DFT results

With DFT (PBEsol), we obtain for SnGe₂Si₃N₈ (space group Pm, no. 6) (biaxial ε∥ = +3.6%, (001) plane) a lattice parameter along the a axis of 8.176 Å, a lattice parameter b of 3.158 Å, a c-axis lattice parameter of 7.880 Å, a density ρ of 4.403 g/cm^3, a mean nearest-neighbour (NN) spacing of 1.795 Å and a d_min(Si–first shell) of 1.746 Å. With DFT (PBE), we obtain for GaAl₂N₂P (space group P2₁, no. 4) a volume per atom of 14 Å^3/atom. Calculations on beta-tin Ge (space group I41/amd) with DFT (PBE) yield a softest optical mode frequency at q = 0 (negative if unstable) of 69.15 1/cm. Calculations on CaV₄O₇ (space group C2/c, no. 15) with PBE+U yield a formation energy from the elements of -2.6 eV atom⁻¹. With HSE06@PBE, we obtain for Cs₂SnBr₂I₄ (space group Imm2, no. 44) (+0.8% [001] uniaxial strain) a theoretical direct band gap of 1.246 eV. As measured, Cs2SnBr2I4 (alloy, Fm-3m) has a band gap of 1.4 eV (film, from diffuse reflectance spectra). With DFT (PBE), we obtain for PbPd₃S₄ (space group Pmmm, no. 47) an electronic DOS in a window of about ±0.2 eV centered on the Fermi energy of 0.431 states/eV per atom. With rev-vdW-DF2, we obtain for a sheet of SnGeS2 (-0.75% uniaxial strain in its plane, at right angles to a shortest lattice vector) a lattice parameter along the a axis of 3.875 Å, a lattice parameter b of 4.280 Å, a mean nearest-neighbour (NN) spacing of 2.500 Å, an out-of-plane distance between the outermost atoms of 8.281 Å, a d_min(Sn–first shell) of 2.617 Å and a maximum distance from Sn to its first-shell neighbors of 2.680 Å. Calculations on CeB₃C₃ (space group R3m, no. 160) (biaxial ε∥ = +3%, (0001) plane) with CHGNet 0.3.0 (machine-learned potential) (remark: doubtful: it relaxed to a cell whose proportions differ from the given one's by over 8%) yield a volume per atom of 10 Å^3/atom.